Simulation summary

HSE06 predicts that monoclinic Cl4F4Si3 (space group Cc) has a computed energy band gap of 2.91 eV. DD-r2SCANH predicts that alpha-PbO2-type calcium dichloride has a computed energy band gap of 9.12 eV. Measurements on CaCl2 (Pnnm) find a band gap of 10.5 eV (single crystal, XPS and quantum yield). HSE06 predicts that orthorhombic AsBa3K3P2 (space group Imm2) has a computed energy band gap of 1.72 eV. r2SCAN+D4 predicts that trigonal Cd3Cl6S8Ti4 (space group P-3) has a computed energy band gap of 0.29 eV. HSE06 gives Ag2TaNbO6 (space group R3) a computed energy band gap of 3.40 eV. HSE06 predicts that xenotime-type lutetium(III) phosphate has a computed energy band gap of 7.99 eV. Measurements on it find an optical gap of 8.6 eV (host exciton creation energy). r2SCAN+U gives monoclinic FeInLi2O4 (space group Pm) a computed energy band gap of 2.73 eV. HSE06 predicts that trigonal AgISeSn (space group P3m1) has a computed energy band gap of 1.93 eV. PBEsol gives tetragonal InPPd5 (space group P4/mmm) a computed energy band gap of 0.00 eV. HSE06 predicts that monoclinic phosphorus(III) oxide (space group P21/m) has a computed energy band gap of 4.82 eV. HSE06 gives CdBeTe2 (space group I-42d) a computed energy band gap of 2.71 eV. r2SCAN+rVV10 predicts that RbNaS (space group P4/nmm) has a computed energy band gap of 2.97 eV. r2SCAN+U predicts that LiNbO3-type manganese metastannate has a computed energy band gap of 1.19 eV. r2SCAN gives orthorhombic Mg2Pd5Zn3 (space group Cmmm) a computed energy band gap of 0.00 eV. HSE06 predicts that KTeO2F (space group Cm) has a computed energy band gap of 4.13 eV. HSE06 predicts that α-silver antimony disulfide (space group C2/c) has a computed energy band gap of 2.22 eV. In experiments on it, the band gap is 1.7 eV (miargyrite). r2SCAN predicts that cubic InLi2Ru (space group F-43m) has a computed energy band gap of 0.00 eV. DD-RSH-CAM with spin-orbit coupling gives Li2ThAs2 (space group P-3m1) a computed energy band gap of 1.13 eV. r2SCAN predicts that AlB2P3O12 (space group C2) has a computed energy band gap of 7.19 eV. HSE06 gives orthorhombic AgHgIS (space group Pmma) a computed energy band gap of 2.35 eV. HSE06 predicts that KSnSb (space group R3m) has a computed energy band gap of 0.85 eV. In the lab, KSnSb (P63mc) shows an optical gap of 0.54 eV (from a Tauc plot for an indirect gap, at an unstated temperature, by diffuse reflectance). HSE06 predicts that Tl2ZnCl4 (space group P21/c) has a computed energy band gap of 4.97 eV. r2SCAN+rVV10 gives KCo2Se2Br2 (space group Immm) a computed energy band gap of 0.00 eV. r2SCAN predicts that orthorhombic Cu3HoI6 (space group Pmn21) (remark: 4f levels left out) has a computed energy band gap of 2.13 eV.